First-principles data

TaTe2, sheet, +1.5% biaxial strain in its plane
functional: r²SCAN
computed band gap: 0.00 eV

ordered Ge0.75Si0.25 (#115), +0.75% [100] uniaxial strain
functional: LDA
computed band gap: 0.00 eV

ordered Sn0.375Si0.625 (#215)
functional: HSE03
computed band gap: 0.88 eV

ZrSi4C5 (I-4)
functional: HSE06@PBE
computed band gap: 2.57 eV

CuAu-ordered Ga0.5Al0.5As (#115), +1% [001] uniaxial strain
functional: HSE06@PBE
computed band gap: 1.83 eV

ordered SnTe1.5S0.5 (#166), at the lattice parameters of Sn2Se3S
functional: LAK
computed band gap: 0.00 eV

zinc-blende LiI
functional: r²SCAN
computed band gap: 5.05 eV
experiment: LiI (NaCl structure, Fm-3m): band gap = 6.1 eV

I6 Rb3 Sc1 (#225)
functional: HSE
computed band gap: 3.63 eV

ordered YIn0.5Ga0.5O3 (#187), ε_biax = -2% in the (0001) plane
functional: PBE0@PBE
computed band gap: 4.64 eV

Hf1 O8 V2 W1 (#65), FM spin arrangement
functional: vdW-DF
computed band gap: 0.00 eV

N2 O1 Zr2 (#1)
functional: r²SCAN
computed band gap: 2.32 eV

TaWAs2 (Pmm2), -3.6% biaxial strain in the (100) plane, other dimensions held
functional: r²SCAN+SOC
computed band gap: 0.00 eV

Nb2 O5 (#55)
functional: WC
computed band gap: 2.52 eV
experiment: Nb2 O5 (amorphous): band gap = 3.4 eV

Bi1 Cl1 Te1 (#186), ε_biax = +1.5% in the (0001) plane
functional: GW (G₀W₀@PBE)
computed band gap: 1.58 eV
experiment: unstrained Bi1 Cl1 Te1 (polar hexagonal layered, P63mc): band gap = 0.7 eV (optical spectroscopy)

S (#152)
functional: GW (G₀W₀@PBE)
computed band gap: 4.34 eV
experiment: S (Fddd): band gap = 2.5 eV

ordered Si0.5Ge2.5P4 (#6)
functional: HSE
computed band gap: 0.39 eV